Computed values

When Ge substituting for Ti in LiNbO3-type ZnTiO3 in R3c (1 in 8) is calculated with r²SCAN, the lattice parameter a is 5.085 Å, the cell parameter along the c axis is 13.66 Å, the ⟨d$_{NN}$⟩ (dopant site, 3-fold coordination) is 1.865 Å and the volume change per atom is -0.988 %.

We ran PET-OMAD-S (machine-learned potential) on a neutral tin-on-magnesium antisite defect (14-fold site) in BaMg$_6$Sn$_2$ in P4/mmm, tetragonal (36-site supercell, all Δμ = 0 relative to the elemental phases) and found that its energy of formation is -0.41 eV.

When the (001) surface of LaIrIn2 in Cmcm (4.1 Å film) is calculated with r2SCAN+SOC (remark: doubtful: it includes the strain energy of another functional's geometry), the surface energy is 1.18 J/m^2.

When the (010) surface of CdHg2Se3 in Cc (6.5 Å film) is calculated with SevenNet-l3i5+D3(BJ) (machine-learned potential), the surface energy is 0.39 J/m^2.

We ran r2SCAN+rVV10 on a neutral sulfur monovacancy (next to 1 Ge and 2 Sb) in Ge$_2$SbS$_3$ in P$\bar{1}$, triclinic (36-site supercell, all Δμ = 0 relative to the elemental phases) and found that its energy of formation is 1.59 eV.

When the (001) surface of TiAu2Zn2 in Cmcm (6.5 Å film) is calculated with BEEF-vdW, the work function is 4.60 eV.

We ran HSEsol on a neutral tantalum monovacancy (3-fold site) in Ta$_3$Mo$_3$Al$_2$C$_4$ in P$\bar{3}$m1, trigonal (cell size N$_{atoms}$ = 48) (remark: doubtful: the cells may differ in a second way, such as a distortion that only some of them made, so their differences needn't come from the stated change) and found that its DOS near E$_F$ (about ±0.4 eV) is 0.326 states/eV per atom.

We ran MS-B86bl on Fe6SiGe2 in P31m and found that its DOS near E$_F$ (about ±0.4 eV) is 0.492 states/eV per atom, its near-E$_F$ spin polarization is -62.28 % and its highest spin moment of any atom is 2.485 Bohr magnetons.

When Sr$_2$PdGa$_3$ in P$\bar{6}$m2, hexagonal is calculated with PBEsol, the formation enthalpy is -0.56 eV per atom.

We ran HSE06 on alpha-sodium trioxovanadate(V) in C2/c, monoclinic and found that its calculated widest gap in the density of states around E$_F$ is 5.018 eV and its calculated energy gap between occupied and unoccupied states is 5.018 eV. Measurements on NaVO3 (C2/c) find a band gap of 3.1 eV (powder, 295 K, diffuse reflectance).

When Si$_8$C$_7$Ge in Pmm2, orthorhombic is calculated with r²SCAN, the DOS near E$_F$ (about ±0.4 eV) is 0.062 states/eV per atom.

We ran r²SCAN on Ca$_2$ScMoO$_6$ in C2/m, monoclinic and found that its DOS near E$_F$ (about ±0.4 eV) is 0.215 states/eV per atom, its near-E$_F$ spin polarization is 92.07 % and its highest spin moment of any atom is 0.602 Bohr magnetons.